Crystal & Space group & Method & Result & measured \\
\hline
potassium indium sulfide (KInS$_{2}$) & C2/c & DFT (LDA) & volume 26.3 Å3/atom & volume 27.91 Å³/atom (diffraction) \\
åkermanite (Ca$_{2}$MgSi$_{2}$O$_{7}$) & - & vdW-DF3-opt2 & elastic stiffness coefficient c$_{33}$ 159 GPa; elastic stiffness coefficient c$_{44}$ 28.2 GPa; elastic stiffness coefficient c$_{66}$ 60.0 GPa & C33 151 GPa (295 K, piezoelectric resonance), C44 30 GPa (295 K, piezoelectric resonance), C66 54 GPa (295 K, piezoelectric resonance) \\
cubic CsCaCl$_{3}$ & - & optB86b-vdW & volume 30.9 Å3/atom & - \\
chalcopyrite CdGeP2 & I-42d & DFT-r2SCAN & volume 22.5 Å3/atom & volume 22.15 Å³/atom (diffraction) \\
scandium germanide (Sc$_{5}$Ge$_{3}$) & P6$_{3}$/mcm & PBE+D3 & ΔE$_{f}$ -0.91 eV/atom & - \\
α-Fe$_{2}$O$_{3}$ & - & DFT-r2SCAN & Fe spin moment 3.70 Bohr magnetons & ordered moment 5 μB (α, corundum, for Fe, approximate, neutron diffraction) \\
bismuthinite (Bi2S3) & Pnma & revTPSS & bulk modulus B 33 GPa & bulk modulus 36.6 GPa (pressure-volume equation of state) \\
Ni$_{3}$Sn$_{4}$ intermetallic & C2/m & optB88-vdW & volume 18.4 Å3/atom & volume 17.86 Å³/atom (diffraction) \\
spinel Ge$_{3}$N$_{4}$ & - & DFT-PBE & ΔE$_{f}$ 0.10 eV/atom & Ge3N4 (phase not stated): formation enthalpy -65.3 kJ/mol, or -0.0967 eV/atom (298 K) \\
RbTi$_{2}$(PO$_{4}$)$_{3}$ & R$\bar{3}$c & PBE+D3 & ΔE$_{f}$ -2.58 eV/atom & - \\
HoN & Fm-3m & r²SCANh & volume 14.2 Å3/atom & volume 14.44 Å³/atom (diffraction) \\
CdSiP$_{2}$ & I$\bar{4}$2d & PBE+D3 & ΔE$_{f}$ -0.21 eV/atom & formation enthalpy -108.8 kJ/mol \\